Compound  Space group  Case  measured  Functional  Remark  Result
ordered Si₁.₅Ge₀.₅C  C2  -  -  HSE06@PBE  -  theoretical bandgap energy 0.9 eV
(11-20)-oriented Cd₂ClP surface  R3m  4.3 Å thick layer  -  WC  -  VBM depth below vacuum 5.6 eV
Sb4S3Te3  C2/m  (010) surface, 4.1 Å film  -  LDA  -  electron affinity χ 3.8 eV
ZnPb3O4  P4mm  -  -  HSE06@PBE  -  theoretical widest DOS gap near the Fermi level EF 2.347 eV; theoretical ε(lowest unoccupied) − ε(highest occupied) 2.347 eV
ZrTi3N4Cl4  Cmm2  sheet, 1 layer  -  PBE+D3(BJ)  -  cleavage energy 0.3 J/m^2
(100)-oriented tungsten diarsenide surface  C2/m  15.8 Å thick layer  -  GGA-PBEsol  -  density of states within about 0.2 eV of the Fermi energy 0.562 states/eV per atom
(010)-oriented calcium difluoride surface  Pmc2₁  4.2 Å thick layer  bulk CaF2 (fluorite, Fm-3m): smallest direct gap 11.7 eV (single crystal, Γ15-Γ1 interband transition, above exciton peak, reflection spectra)  HSE06@PBE  -  theoretical smallest direct gap 8.368 eV
rhombohedral AgBiSe2  R-3m  -  -  GGA-PBE  -  theoretical ε(lowest unoccupied) − ε(highest occupied) 0.183 eV
Cs2SiF6  Fm-3m  Sb substituting for Si, 1 in 4  -  GGA-PBEsol  -  theoretical ε(lowest unoccupied) − ε(highest occupied) 0.373 eV
(010)-oriented GeNbScSi surface  Pmc2₁  15.5 Å thick layer  -  GGA-PBE  -  density of states within about 0.2 eV of the Fermi energy 0.574 states/eV per atom
spinel cadmium aluminum sulfide  Fd-3m  As on the S site (As_S), 12.5% As doping  undoped CdAl2S4 (I-4): band gap 3.82 eV (single crystal, 295 K, transmittance and reflectance)  HSE  doubtful: the moment doesn't fit the electron count, so bands are partly filled on this k-mesh  theoretical widest DOS gap near the Fermi level EF 1.441 eV; theoretical ε(lowest unoccupied) − ε(highest occupied) 0.000 eV; total spin moment per cell 0.500 μB; maximum site-projected spin moment 0.155 μB
TaW3  Fm-3m  -  -  PET-MAD-S 1.6 (machine-learned potential)  -  G_Hill 107.6 GPa; Young's modulus E in the Hill approximation 275.9 GPa; alloy formation energy referenced to the Im-3m phases of tantalum and tungsten -64.72 meV atom⁻¹; Voigt-Reuss-Hill Poisson ratio ν_VRH 0.283; polycrystalline P-wave velocity 4.372 km s⁻¹; transverse sound velocity vt of the polycrystalline aggregate 2.406 km s⁻¹
wurtzite GaN  P63mc  (10-10) surface, 8.4 Å film  bulk GaN (2H, P63mc): band gap 3.39 eV (300 K)  HSE06@PBE  -  theoretical smallest direct gap 2.657 eV
CdPbSSe  R3m  neutral S self-interstitial (Sᵢ), 28 atoms per supercell  -  r²SCAN+rVV10  -  largest atomic shift in the host crystal 0.703 angstrom
(001)-oriented NiPdSi₂ surface  P2₁/m  5.8 Å thick layer  -  GGA-PBEsol  -  average nearest-neighbour interatomic distance 2.299 angstrom; film thickness measured between the outermost atomic centers 4.640 angstrom; minimum interatomic distance 2.258 angstrom
alpha-SnO  P4/nmm  N substituting for O, under +1.2% of biaxial strain in the (001) plane, 6.25% N  -  LDA  -  density of states within about 0.4 eV of the Fermi energy 0.114 states/eV per atom